First-principles data

- MgBe3Te4 in Pmn21: r²SCAN+rVV10 mass density 4.66 g/cc, energy above the convex hull of competing phases 42 meV/atom, E_coh 3.48 eV per atom
- Mg2Ni3O8 in C2/m: AMSET without the carriers' screening of phonons (r²SCAN's bands fitted to HSE06's, with spin-orbit coupling) AMSET-calculated hole mobility μ_h at 600 K 1 cm² V⁻¹ s⁻¹, peak thermoelectric power factor (PF) for holes calculated with AMSET at 600 K 3.6 μW/(cm K²), Seebeck coefficient calculated with AMSET at 600 K and a hole concentration of 10¹⁹ cm⁻³ 592 μV/K, peak p-type ZT at 600 K with an assumed lattice thermal conductivity 0.20, AMSET-calculated p-type mobility at 600 K along the axis with the second-highest mobility 1 cm² V⁻¹ s⁻¹, polar optical phonon scattering rate of holes in the pure crystal at 600 K 272.8 per ps
- Na2LiMg2In3 in P-4m2, #115: r2SCAN meta-GGA ΔE_f -0.17 eV per atom
- bismuth zirconate in P212121, #19: r2SCAN meta-GGA mass density 7.17 g/cc, energy above the convex hull of competing phases 24 meV/atom, E_coh 5.86 eV per atom
- TiGe2O6 in P42/mnm, temperature: 300: Boltzmann equation in r²SCAN κ_l,avg (300 K, phonon BTE, r2SCAN) 17.38 W/mK, lowest directional κ_L at 300 K (r2SCAN) 16.0 W/mK, κ_ph anisotropy ratio (max/min, 300 K, r2SCAN-BTE) 1.27, mean phonon Γ/ω at 300 K (r2SCAN BTE) 1.66 %, Wigner coherence term as a fraction of the total lattice thermal conductivity at 300 K (r2SCAN, Boltzmann transport) 4.33 %
- FeCo2Si6(10-13) surface in P-3m1, #164: r2SCAN meta-GGA work function 5.05 eV
- HfSnO4(111) surface in P21212, #18: r2SCAN meta-GGA surface energy 1.50 J/m2
- CsCl3 in P63/mmc, #194: HSE06+D3 calculated direct band gap 3.54 eV, bandgap calculated with spin–orbit coupling (SOC) 3.53 eV, mass density 3.35 g/cc, energy above the convex hull of competing phases 78 meV/atom
- CaZn2 in P63/mmc, #194: r2SCAN meta-GGA mass density 4.86 g/cc, energy above the convex hull of competing phases 20 meV/atom, E_coh 1.98 eV per atom, DOS(E_F) 0.45 per eV per atom
- Ni3Pt in P63/mmc, #194: r2SCAN meta-GGA net spin moment 0.71 μB per atom; vs experiment: Ni0.75Pt0.25 (alloy): saturation moment per atom 0.44 μB
- Zr3O4S2 in I4/mmm, #139, temperature: 300: Boltzmann equation in PET-MAD, on a structure that the potential relaxed and DFT didn't wave-like tunneling fraction of κ_L at 300 K from the Boltzmann transport equation with a machine learning potential 5.06 %, MLIP-BTE ratio of four-phonon to total scattering for heat-conducting modes at T = 300 K 4.4 %, MLIP-BTE mean free path Λ_50 at 50% thermal conductivity accumulation at 300 K 15.9 nm, a-axis lattice thermal conductivity at 300 K (BTE, machine-learned potential) 12.21 W/mK, bb component of the lattice thermal conductivity tensor at 300 K (BTE with MLIP force constants) 12.21 W/mK, MLIP-based BTE lattice thermal conductivity along c at 300 K 5.42 W/mK
- GaSn2Ge2 in I-4, #82, wavelength: 633, thickness: 10: r²SCAN+rVV10 CIELAB b* -5, chroma √(a*² + b*²) 6, fraction of incident solar radiation absorbed by a flat surface 56 %, daylight transmittance at a film thickness of 10 nm 45 %, hyperbolic bandwidth 0.00 eV, reflectivity difference ΔR between polarisations at λ = 633 nm 1 points
- SrBi2O4 in C2/m, #12: r²SCANh ΔE_f -1.83 eV per atom
- GeS2 in Pmc21: r²SCAN+rVV10 mean atomic volume 23.0 Å³ per atom; vs experiment: GeS2 (I-42d): volume 22.88 Å³/atom (diffraction)
- LaGd4Y3O8Te2F4 in P4mm, #99, gap: HSE06, wavelength: 193, period: 100, width: 30, height: 150: Meep, on r²SCAN with the gap of HSE06 ER of the wire-grid polarizer (WGP) at 193 nm 53.5 dB
- Ba4ZrTi2SnO12 in P63mc, #186: HSE06 hybrid DFT calculated E_g 4.22 eV
- C10H17 in P-1, (100) surface: r²SCAN+rVV10 E_vac − E_VBM 4.74 eV
- AgAlGe2P4 in I-4, #82: HSE06+D3 calculated direct band gap 1.79 eV, mass density 4.21 g/cc
- RbBa2HfO4F in I4/mcm, #140: r2SCAN meta-GGA low-frequency dielectric constant 13.2
- TlBa6Ag3Te14 in P63/mcm, #193: HSE06 hybrid DFT calculated direct band gap 1.51 eV
- nitrosyl hexafluorophosphate(10-10) surface in R3, #146: r²SCAN+rVV10 (remark: perhaps lowered by a distortion) surface energy 0.18 J/m2
- MoGeAs in C2/m, #12, temperature: 300: Boltzmann equation in the hybrid HSE06 HSE06-BTE average phonon linewidth normalized by frequency at 300 K 0.37 %, HSE06 BTE fraction of phonon thermal conductivity arising from intermode tunneling at 300 K 0.56 %
- OsTc7N4 in P-3m1, #164: r2SCAN meta-GGA mean atomic volume 11.1 Å³ per atom
- CsZr2Ti3NbO13 in P-1, gap: HSE06, wavelength: 589, thickness: 500: r2SCAN meta-GGA calculated Kane energy at the minimum direct band gap 0.01 eV
- In2GeAs in P-4m2: r2SCAN meta-GGA shear modulus G 18 GPa, Young's modulus 48 GPa
- Y4TaN5 in I4/m, #87: r²SCAN, for the best-conducting or the mean polarisation lowest plasmon energy for the most conductive or the average polarisation 1.96 eV
- MnFeSi4 in Cmce, #64: r2SCAN meta-GGA mass density 4.91 g/cc, energy above the convex hull of competing phases 22 meV/atom, E_coh 4.67 eV per atom
- Ca3Sc2S5 in C2/m: r2SCAN meta-GGA width of the transparency window above the lowest plasmon 1.73 eV, hyperbolic bandwidth 0.00 eV, chroma √(a*² + b*²) 6, lightness L* 34, a* (CIE 1976 L*a*b*) 5, CIELAB b* -3
- Na2N in Fmm2, #42: rev-vdW-DF2 mass density 1.40 g/cc, energy above the convex hull of competing phases 60 meV/atom, DOS(E_F) 0.49 per eV per atom
- 413 MAX phase AlTi4N3(10-12) surface: r2SCAN meta-GGA surface energy 2.16 J/m2
- Ta2WB2(111) surface in P4/mbm, #127: r2SCAN meta-GGA work function 4.64 eV
- Hf2O3Se in P21, #4: DD-r²SCANH with spin-orbit coupling E_g^dir − E_g (DD-r2SCANH) 0.13 eV